First-principles data

## ThAu (Cmcm)
DFT (PBEsol) results
remark: without LO-TO splitting
top optical phonon: 134 cm-1

## ZnCdTe2 (P-4m2), +3.6% biaxial strain parallel to (001), zero out-of-plane strain
PBEsol+D3(BJ)+U results
remark: without LO-TO splitting
top optical phonon: 162 cm-1

## ScNbO4 (Cmmm)
SevenNet-l3i5 (machine-learned potential) results
remark: without LO-TO splitting
top optical phonon: 769 cm-1

## hcp Rh
MACE-MPA-0 (machine-learned potential) results
remark: without LO-TO splitting
top optical phonon: 222 cm-1

## Zr2S3Se (P3m1)
PBE+D3(BJ) results
remark: without LO-TO splitting
top optical phonon: 337 cm-1

## tetragonal PbTiO3 (P4mm), +1.6% uniaxial strain along [110]
DFT (PBEsol) results
remark: without LO-TO splitting
top optical phonon: 628 cm-1
lab value: unstrained PbTiO3 (tetragonal perovskite, P4mm): highest zone-centre phonon 626.8 cm⁻¹ (ceramic, 300 K, unpolarised Raman)

## AlInSb2 (P-4m2)
PET-OMAD-S (machine-learned potential) results
remark: without LO-TO splitting
top optical phonon: 303 cm-1

## ScBi2FeO6 (R3)
DFT (PBEsol) results
remark: not the ground state; without LO-TO splitting
top optical phonon: 633 cm-1

## rock-salt VO (Fm-3m)
DFT-LDA results
remark: not the ground state; doubtful; without LO-TO splitting
top optical phonon: 265 cm-1

## CO2 (P43212)
DFT (PBE) results
remark: without LO-TO splitting
top optical phonon: 1214 cm-1
lab value: CO2 (alpha-CO2 (cubic), Pa-3): highest zone-centre phonon 2344 cm⁻¹ (film, 65 K, infrared transmission spectroscopy)

## HfZr2TiSi8 (Amm2)
PET-OMAD-S (machine-learned potential) results
remark: without LO-TO splitting
top optical phonon: 453 cm-1

## In3GaSe3S (P3m1), +3% biaxial strain in the (0001) plane
r2SCAN+rVV10 results
remark: without LO-TO splitting
top optical phonon: 265 cm-1

## Ga8Te3Se3S2 (Pm)
SevenNet-l3i5+D3(BJ) (machine-learned potential) results
remark: without LO-TO splitting
top optical phonon: 282 cm-1

## LaGdO2Te (P3m1)
MACE-MPA-0 (machine-learned potential) results
remark: without LO-TO splitting
top optical phonon: 372 cm-1

## WMoS4 (Pm), +1% isotropic strain within the (001) plane
PBE+D3(BJ) results
remark: without LO-TO splitting
top optical phonon: 447 cm-1

## MoTe2, 2D sheet
DFT-LDA results
remark: without LO-TO splitting
top optical phonon: 295 cm-1

## PdNiSi (P63/mmc)
revPBE results
remark: without LO-TO splitting
top optical phonon: 353 cm-1

## WNi2Al (Fm-3m)
DFT (PBEsol) results
remark: without LO-TO splitting
top optical phonon: 310 cm-1

## SnSi4C5 (P3m1), +1.5% isotropic strain within the (11-20) plane
MACE-MPA-0+D3(BJ) (machine-learned potential) results
remark: without LO-TO splitting
top optical phonon: 814 cm-1

## TiC (Fm-3m), lattice fixed to that of HfC
DFT (PBEsol) results
remark: without LO-TO splitting
top optical phonon: 329 cm-1

## GaAl2P2As (Imm2), +4.5% shear strain between [001] and [100]
CHGNet 0.3.0+D3(BJ) (machine-learned potential) results
remark: without LO-TO splitting
top optical phonon: 351 cm-1

## In2AsSb (P-4m2)
SevenNet-l3i5 (machine-learned potential) results
remark: without LO-TO splitting
top optical phonon: 189 cm-1

## calcite-type ZnCO3, -1.2% uniaxial deformation along [0001]
PET-MAD-S 1.6 (machine-learned potential) results
remark: without LO-TO splitting
top optical phonon: 1392 cm-1
lab value: unstrained ZnCO3 (R-3c): highest zone-centre phonon 1408 cm⁻¹ (powder, Raman)

## AlNbO4 (P-4m2)
SevenNet-l3i5 (machine-learned potential) results
remark: without LO-TO splitting
top optical phonon: 671 cm-1

## Ba2PbHfO6 (Fm-3m), lattice fixed to that of Ba2PbTiO6
DFT (PBEsol) results
remark: without LO-TO splitting
top optical phonon: 844 cm-1

## Sc6GaN7 (R-3m)
PET-OMAD-S (machine-learned potential) results
remark: without LO-TO splitting
top optical phonon: 657 cm-1

## orthorhombic tridymite (SiO2) (C2221), +0.8% uniaxial strain along [100]
BKS (force field) results
remark: without LO-TO splitting
top optical phonon: 1267 cm-1
lab value: unstrained SiO2 (rutile (stishovite), P42/mnm): highest zone-centre phonon 967 cm⁻¹ (Raman scattering)

## rutile-type VF2, +1% biaxial strain parallel to (001), zero out-of-plane strain
DFT (PBEsol) results
remark: without LO-TO splitting
top optical phonon: 452 cm-1

## MgCdZn2Te4 (P3m1)
MACE-MPA-0 (machine-learned potential) results
remark: without LO-TO splitting
top optical phonon: 248 cm-1

## InGaAlAs3 (P3m1), -0.75% uniaxial strain along [11-20]
DFT (PBE) results
remark: without LO-TO splitting
top optical phonon: 348 cm-1

## TiCo2Bi (Fm-3m), lattice fixed to that of TiCo2Sn
PET-OMat-S (machine-learned potential) results
remark: without LO-TO splitting
top optical phonon: 203 cm-1

## CdHgSSe (R3m)
DFT (r2SCAN) results
remark: without LO-TO splitting
top optical phonon: 256 cm-1